- tetragonal LaCuOTe [P4/nmm]: MACE-MPA-0 (machine-learned potential) cell volume per atom 20.5 A^3/atom
- triclinic Ga4AlInN2As4 [P1]: DFT-PBEsol mean density of states in a window of roughly ±0.4 eV centred on EF 0.065 states/eV per atom, modulus of rigidity (Hill average) 45.47 GPa, Hill Young's modulus EH 115.7 GPa, highest Gamma-point phonon wavenumber of the calculated cell 638.9 cm-1, ΔH_mix relative to Ga2AlNAs2 (Cm) and Ga2InNAs2 (Cm) 5.438 meV/atom, ν_VRH 0.272
- GaSb, at 1 GPa: PET-OMAD-S (machine-learned potential) (remark: without LO-TO splitting) highest phonon wavenumber at q = 0 (without LO–TO splitting) 220 cm-1 [observed: GaSb (F-43m): highest zone-centre phonon 226 cm⁻¹ (by Raman scattering, on a bulk sample)]
- cubic Ge3TaC [Pm-3m]: DFT-PBEsol mean density of states in a window of roughly ±0.4 eV centred on EF 0.759 states/eV per atom, highest Gamma-point phonon wavenumber of the calculated cell 380.5 cm-1
- rhombohedral SnZrCl6 [R-3]: DFT (LDA) modulus of rigidity (Hill average) 12.38 GPa, Hill Young's modulus EH 32.18 GPa, elastic constant C11 43.56 GPa, elastic constant C12 16.07 GPa, elastic constant C13 20.23 GPa
- tetragonal InSn [P4/mmm], [100] axis strained uniaxially by -2%: r2SCAN+SOC mean density of states in a window of roughly ±0.2 eV centred on EF 0.484 states/eV per atom, mean Fermi velocity ⟨vF⟩ 11.69 10⁵ m/s
- monoclinic Y6In3PN2 [C2/m]: DFT (LDA) mean density of states in a window of roughly ±0.4 eV centred on EF 0.511 states/eV per atom
- trigonal ScY3Ga2N6 [P3m1]: DFT-r2SCAN CBM effective mass 0.21 m_e
- orthorhombic CsAu2F3 [Immm]: DFT-HSE06 (remark: doubtful: it relaxed to a cell whose proportions differ from the given one's by over 8%) cell volume per atom 23.6 A^3/atom
- monoclinic ZnV2O6 [C2], strained +5.4% in shear between [010] and [001]: DFT-PBEsol mean nearest-neighbour distance 1.733 Å, minimum first-shell distance around Zn 1.907 Å
- trigonal AgAlSe2 [P3m1], in the AgAlS2 lattice: EV93 ⟨ε∞⟩ 8.905, static refractive index n(0) averaged over directions 2.984, linear birefringence (e-ray index minus o-ray index) 0.100 [observed: unstrained AgAlSe2 (chalcopyrite, I-42d): refractive index 2.47]
- monoclinic Bi3SbS3Te3 [Pm], [010] axis strained uniaxially by -0.8%: rVV10 cell volume per atom 30.9 A^3/atom
- SnSe2 [I-42d], on the lattice of GeSe2: TASK calculated direct gap Eg,dir 2.167 eV [observed: unstrained SnSe2 (CdI2 type, P-3m1): smallest direct gap 1.97 eV (single crystal, 77 K, allowed direct transitions, optical absorption edge)]
- tetragonal ZrAgZnIn [P4mm]: DFT-r2SCAN lowest q = 0 optical phonon frequency ν_opt (minus sign if imaginary) 81.97 cm-1
- Hf2Ti2P [P-3m1]: DFT-r2SCAN cell volume per atom 19.2 A^3/atom
- trigonal Y2ZrRh3 [P-3m1]: DFT-r2SCAN product of resistivity and electron mean free path along the c direction 14.75 10⁻¹⁶ Ω m²
- cubic Ba2InBiO6 [Fm-3m]: DFT-PBEsol formation energy -2.01 eV/atom
- cubic NbMo3 [Fm-3m]: rev-vdW-DF2 formation energy -0.09 eV/atom
- tetragonal SrPtSn2Si [I4mm]: HISS (remark: without LO-TO splitting) highest phonon wavenumber at q = 0 (without LO–TO splitting) 365 cm-1
- orthorhombic AcAg2BS4 [I222]: rMGGAC harmonic mean of the directional hole effective masses 0.491 m_e
- trigonal BaLaZn2Si2 [P-3m1], (0001) in-plane biaxial strain of +1%: DFT-r2SCAN cell volume per atom 24.9 A^3/atom
- Pd4Ni [I4/mmm], +1% uniaxial strain along [110]: DFT-PBEsol cell volume per atom 13.8 A^3/atom
- orthorhombic MgSiN2 [Pna21], +0.8% biaxial strain in the (001) plane: DFT-PBEsol total energy per atom referenced to zero strain 1.654 meV/atom, average of the two in-plane principal stresses (tension taken as positive) 3.069 GPa
- rhombohedral WSSe [R3m]: BEEF-vdW lowest q = 0 optical phonon frequency ν_opt (minus sign if imaginary) 194.8 cm-1